How well do first-principles methods describe Ag2WO4 (Fd-3m)?

Lattice constant a: experiment: 9.35 Å (powder) | calculated: DFT-PBEsol 9.268 Å
Highest zone-center phonon (calculated without LO-TO splitting): experiment: 912 cm⁻¹ (powder, micro-Raman) | calculated: SevenNet-l3i5 (machine-learned potential) 835.8 cm⁻¹; DFT-PBEsol 878.7 cm⁻¹
Band gap: experiment: 3.21 eV (powder, diffuse reflectance) | calculated: LDA+U 1.42 eV; DFT-r2SCAN 2.02 eV; DFT-PBEsol 1.48 eV; HSE06@PBE 3.23 eV